First-principles data

[r²SCAN] Li2GeS3 (Cmc21): hydrogenic donor ionization energy E_D = 256.3 meV, hydrogenic donor radius = 4.16 Å, effective static dielectric constant seen by a point charge = 7.0
[r²SCAN] LiNbO2 (P63/mmc): volume = 10 Å^3/atom [observed: volume 9.66 Å³/atom (diffraction)]
[r²SCAN] Lu3BC3 (Cmcm): net magnetic moment μ = 0.0 μB/atom
[HSE06] Zn₃LuN₃ (P6₃/mmc, no. 194): calculated minimum direct band gap = 1.70 eV
[an independent-particle absorption spectrum (r²SCAN, shifted to HSE06's gap)] CuSm₂CsSe₄ (Cmcm, no. 63), gap: HSE06, wavelength: 589, thickness: 500 (remark: 4f levels left out): calculated offset of the absorption edge above E_g = 1.23 eV, real refractive index (589 nm) = 2.72, birefringence at 589 nm = 0.214
[PET-OMAD, anharmonic (SCPH), on a structure that the potential relaxed and DFT didn't] Sn₄Ti₃HfY₈O₂₈ (P2/m, no. 10), temperature: 300: lowest static phonon frequency in the supercell at 300 K (SCPH, machine-learned potential) = -27 cm-1, static ω of the softest cell-doubling phonon (T = 300 K, SCPH, ML potential) = -21 cm-1, static frequency of the lowest-lying zone-centre optic mode, provided it is polar, at 300 K by SCPH with a machine-learning interatomic potential = -27 cm-1, lattice anharmonicity σ for thermal plus zero-point displacements at 300 K by SCPH with a machine-learning force field = 0.27, anharmonicity measure σ^A at 300 K without zero-point motion (SCPH, machine-learned potential) = 0.28
[HSE06+D3] Ga2SbAs (I-42d): calculated minimum direct band gap = 1.28 eV, ρ_calc = 5.65 g/cc, decomposition energy (negative if stable) = 17 meV atom⁻¹ [observed: GaAs0.5Sb0.5 (alloy, F-43m): band gap 0.81 eV]
[QSGW with the vertex] LiNbO3-type lithium tantalate: E_g (QSGW with vertex corrections) = 6.61 eV, minimum direct band gap from QSGW with vertex corrections = 6.65 eV [observed: optical gap 4.64 eV (single crystal, optical absorption), smallest direct gap 4.9 eV (298 K)]